vdW-DF2 run on quicklime (CaO) finished: P-wave velocity = 7.97 km/s, transverse sound speed cT = 4.81 km/s, θ_Debye = 650 K; vs expt.: longitudinal speed of sound = 8.118 km/s (rock salt, 298 K, Hill average of single-crystal constants, ultrasonic pulse), transverse speed of sound = 4.739 km/s (rock salt, 273 K, Hill average of single-crystal constants, ultrasonic pulse), Debye temperature = 654 K (lime, polycrystal, 298 K, from elastic constants, 98% dense)
revPBE+D3 run on cubic tricobalt tetroxide (remark: D3 may have made this false; without LO-TO splitting) finished: maximum zone-center phonon frequency (no LO-TO splitting) = 637 1/cm; vs expt.: highest zone-centre phonon = 691 cm⁻¹ (normal cubic spinel, Raman)
LDA run on Fe₂BP₃O₁₂ (space group P6₃/m, No. 176) finished: formation energy from the elements = -2.22 eV per atom
B3LYP run on EuZnGeS₄ (space group Fddd, No. 70) finished: V/N = 25.0 Å3/atom; vs expt.: volume = 23.04 Å³/atom (296 K, diffraction)
BEEF-vdW run on half-Heusler TiPtSn (space group F4̄3m, No. 216) finished: a-axis length = 6.255 angstrom; vs expt.: a = 6.16 Å (diffraction)
SCAN run on Heusler Mn₂VGa (space group Fm3̄m, No. 225) finished: net magnetic moment μ = 1.13 μ_B/atom; vs expt.: saturation moment per atom = 0.47 μB (L21, at 4.2 or 5 K)
r2SCAN run on tetraindium triselenide (In₄Se₃) (space group Pnnm, No. 58) finished: calculated energy band gap = 0.51 eV; vs expt.: band gap = 0.65 eV (approximate)
revTPSS run on cubic copper(I) nitride (remark: without LO-TO splitting) finished: maximum zone-center phonon frequency (no LO-TO splitting) = 679 1/cm; vs expt.: Cu3N (cubic anti-ReO3, Pm-3m): highest zone-centre phonon = 629.1 cm⁻¹ (film, FTIR reflectivity and transmissivity)
r2SCAN run on ZnCr2O4 (space group Fd-3m) finished: a-axis length = 8.322 angstrom; vs expt.: a = 8.33 Å (295 K, powder X-ray diffraction)
r2SCAN run on eulytine-type BGO, structure relaxed with r2SCAN+D4 finished: high-frequency relative permittivity = 4.23; vs expt.: electronic permittivity = 4.33 (at room temperature, by infrared reflectivity, on a single crystal)
vdW-DF-cx run on chalcopyrite cadmium tin phosphide (space group I4̄2d, No. 122) finished: P-wave velocity = 4.59 km/s, transverse sound speed cT = 2.43 km/s, θ_Debye = 273 K; vs expt.: Debye temperature = 264 K (chalcopyrite)
revPBE run on CeIn₃ (space group Pm3̄m, No. 221) finished: local spin moment on Ce = 0.83 μB; vs expt.: ordered moment = 0.65 μB (AuCu3 type, for Ce)
PBEsol run on Cs₂Hg₃I₈ (space group Cm, No. 8) finished: calculated energy band gap = 1.65 eV
MS2 run on NaV₂O₄ (space group C2/c, No. 15) finished: V/N = 11.7 Å3/atom; vs expt.: volume = 11.58 Å³/atom (293 K, diffraction)
r²SCAN+rVV10 run on Ni₃Sn₄ (space group C2/m, No. 12) finished: energy of cohesion = 4.30 eV per atom
PBE run on cubanite (CuFe₂S₃) finished: formation energy from the elements = -0.39 eV per atom